Calculated properties

| crystal | symmetry | system | lab value | theory | remark | top zone-centre optical mode [cm^-1] |
|---|---|---|---|---|---|---|
| AgF$_{6}$GaSn | P312 | - | - | DFT (r2SCAN) | without LO-TO splitting | 513 |
| SbS2 | C2/m | -1% biaxial strain in the (001) plane | - | HSE06+D3(BJ) | without LO-TO splitting | 518 |
| Ba$_{3}$GeO | Imma | - | - | MACE-MPA-0 (machine-learned potential) | without LO-TO splitting | 268 |
| Cd$_{2}$CuGaSe$_{4}$ | I$\bar{4}$ | -3.6% biaxial strain in the (110) plane | - | DFT (LDA) | without LO-TO splitting | 264 |
| ordered Si$_{0.5}$Ge$_{0.125}$Sn$_{0.375}$ | R3m | +2% biaxial strain in the (0001) plane, other dimensions held | - | PET-OMAD-S (machine-learned potential) | without LO-TO splitting | 434 |
| Al$_{4}$As$_{2}$InP$_{3}$ | I$\bar{4}$m2 | - | - | hybrid DFT (HSE06) | without LO-TO splitting | 455 |
| S$_{4}$SeSn | P2/m | at 8 GPa | - | rVV10 | without LO-TO splitting | 337 |
| As$_{2}$Ba$_{4}$BrH | R$\bar{3}$m | - | - | PET-OMAD-S (machine-learned potential) | without LO-TO splitting | 541 |
| Ca2GaSn | P4/mmm | - | - | hybrid DFT (HSE06) | without LO-TO splitting | 208 |
| CdMgSSe | P3m1 | at 4 GPa | - | DFT-PBEsol | without LO-TO splitting | 355 |
| ordered Mg$_{0.5}$Zn$_{0.5}$O | P$\bar{6}$m2 | +0.8% uniaxial strain along [1-100] | - | DFT-PBEsol | without LO-TO splitting | 505 |
| Zn6HfO8 | Fm-3m | - | - | r²SCAN+D3(BJ) | without LO-TO splitting | 657 |
| FeNiPt$_{2}$ | P4/mmm | -0.5% biaxial strain in the (001) plane | - | DFT (r2SCAN) | without LO-TO splitting | 231 |
| YInGa2N4 | I-4 | - | - | r²SCAN+D3(BJ)-ATM | without LO-TO splitting | 644 |
| beta-BMo | - | -0.5% biaxial strain in the (010) plane | - | hybrid DFT (HSE06) | without LO-TO splitting | 712 |
| CRb | P$\bar{6}$2m | - | - | DFT (r2SCAN) | without LO-TO splitting | 1884 |
| CLa$_{2}$Rh | Immm | - | - | MACE-MPA-0 (machine-learned potential) | without LO-TO splitting | 633 |
| Ge$_{6}$S$_{2}$Se$_{3}$Te | C2/m | - | - | DFT-PBEsol | without LO-TO splitting | 214 |
| AsB$_{2}$P | P$\bar{4}$m2 | at 4 GPa | - | DFT (r2SCAN) | without LO-TO splitting | 785 |
| MnPtCu2 | I4/mmm | +4.5% uniaxial strain along [110], other dimensions held | - | PET-OMat-S (machine-learned potential) | without LO-TO splitting | 206 |
| AsB$_{2}$In$_{2}$P$_{3}$ | R3m | - | - | DFT (LDA) | without LO-TO splitting | 713 |
| BaOPoZn | P6$_{3}$mc | - | - | PET-MAD-S 1.6 (machine-learned potential) | without LO-TO splitting | 562 |
| ILi | P$\bar{3}$m1 | - | ILi (Fm-3m): highest zone-centre phonon 144 cm⁻¹ (film, far-infrared transmission) | rev-vdW-DF2 | without LO-TO splitting | 296 |
| Ag$_{3}$Hf$_{2}$TiZr$_{6}$ | Cmmm | +1.5% biaxial strain in the (001) plane | - | SevenNet-l3i5 (machine-learned potential) | without LO-TO splitting | 196 |